First-principles data

Compound	Space group	Method	Volume [Å³ per atom]	lab value
Pd5Te	No. 65	MACE-MPA-0 (machine-learned potential)	16.4	-
Ir8Fe3	No. 12	DFT (PBEsol)	13.3	-
PtPd2	No. 2	DFT (PBEsol)	14.7	-
Sn3GeS4Se4	No. 6	PET-OMat-S+D3(BJ) (machine-learned potential)	23.5	-
PtIrBaO6	No. 149	SevenNet-0 (machine-learned potential)	15.7	-
GaZnMoTa2	No. 26	PET-OMAD-S (machine-learned potential)	15.5	-
MgHfCuZn	F-43m	DFT (PBEsol)	16.0	-
Co2MoNbSi2	No. 31	r2SCAN meta-GGA	12.8	-
MnB	Cmcm	r2SCAN meta-GGA	8.3	MnB (Pnma): volume = 8.59 Å³/atom (300 K, diffraction)
Rh4Ru	No. 166	PET-OMat-S (machine-learned potential)	14.0	-
PdAu2Sn2	C2/c	DFT (PBEsol)	19.4	-
In5Cl3I2	No. 12	HSE06 hybrid DFT	37.9	-